We ran PW91 on orthorhombic MnFePtNi₅ (Imma) and found that its density of states within about 0.4 eV of the Fermi energy is 0.805 states/eV per atom, its spin polarization near EF is -20.28 % and its largest atomic spin magnetic moment is 3.283 μB.
We ran PBE+D3(BJ) on monoclinic SnZnS₂ (Cm) and found that its total (electronic + ionic) dielectric constant is 20.
When baddeleyite-type NbNO (P21/c) is calculated with PBEsol (remark: doubtful), the orientationally averaged effective hole mass (harmonic average) is 1.194 m_0.
We ran SevenNet-l3i5 (machine-learned potential) on bcc In (-1% uniaxial strain parallel to [111]) and found that its mean atomic volume is 28 Å3/atom. Experiment gives unstrained In (I4/mmm) a volume of 26.02 Å³/atom (diffraction).
We ran MACE-MPA-0 (machine-learned potential) on monoclinic Pt₃Cd₃Sn₂ (Pm) (biaxially strained by -2% in the (001) plane) and found that its strain energy Es is 4.381 meV per atom and its average in-plane stress (tensile positive) is -1.725 GPa.
When hexagonal Ag₂CuSn (P6̄m2) (pressurized to 4 GPa) is calculated with r2SCAN, the volumetric strain is -4.080 %.
When HCrO2 (Cmcm) is calculated with LDA, the formation energy per atom is -1.8 eV per atom. As measured, Cr2O3(H2O) (phase not stated) has a formation enthalpy of -358 kcal/mol (298 K).
We ran PBE+U on tetragonal CuCoNiF₆ (P4₂nm) and found that its length of lattice vector a is 4.679 Å and its cell length c is 9.629 Å.
We ran PBEsol on orthorhombic MgCdSSe (Pmm2) (+0.5% uniaxial strain parallel to [010]) and found that its mean atomic volume is 25 Å3/atom.
When hexagonal InGaSSe (P6̄m2) (biaxially strained by -1% in the (0001) plane) is calculated with HSE06@PBE, the computed smallest valence-to-conduction band gap at the same k-point is 1.526 eV.
We ran BLYP on monoclinic BaBiO₃ (C2/m) (+1% axial strain along [010] at fixed cross-section) (remark: doubtful: the gap is so narrow that the bands may be crossed or inverted) and found that its computed band gap is 0.1 eV.
When monoclinic ordered ZnS₀.₂₅Se₀.₇₅ (Cc) is calculated with PBEsol (remark: doubtful: it relaxed to a cell whose proportions differ from the given one's by over 8%), the total energy with respect to the Cm configuration with 42% unlike-atom pairs is 0.026 meV per atom.
We ran MACE-MPA-0 (machine-learned potential) on trigonal Mg₃CdZn₂Se₆ (P3m1) (+2.25% shear, axes [11̄00] and [0001]) and found that its strain energy Es is 0.634 meV per atom and its shear stress is 0.339 GPa.
We ran PET-OMAD-S (machine-learned potential) on hexagonal W₆ZnSiS₆ (P6̄) and found that its isotropic shear modulus μ (Hill approximation) is 37.41 GPa, its polycrystalline Young's modulus (Hill) is 95.47 GPa, its C11 is 122.4 GPa, its C12 is 19.89 GPa, its C13 is 16.83 GPa and its C33 is 354.4 GPa.
When W is calculated with PBE, the mean atomic volume is 16 Å3/atom. Experimentally, W (Im-3m) has a volume of 15.85 Å³/atom (diffraction).
We ran PBEsol on tetragonal TiPdZn₂ (P4/mmm) and found that its formation energy per atom is -0.3 eV per atom.